First-principles data

According to rigid-ion Morse (force field), strontium tin oxide (Imma, No. 74) has a volume of 13 Å³ per atom. In experiments on SrSnO3 (Pnma), the volume is 13.07 Å³/atom (diffraction).
At the MACE-MPA-0+D3(BJ) (machine-learned potential) level, a sheet of InSbSeTe2 (R3m) (1 layer) shows an energy of cleavage of 0.5 J/m^2.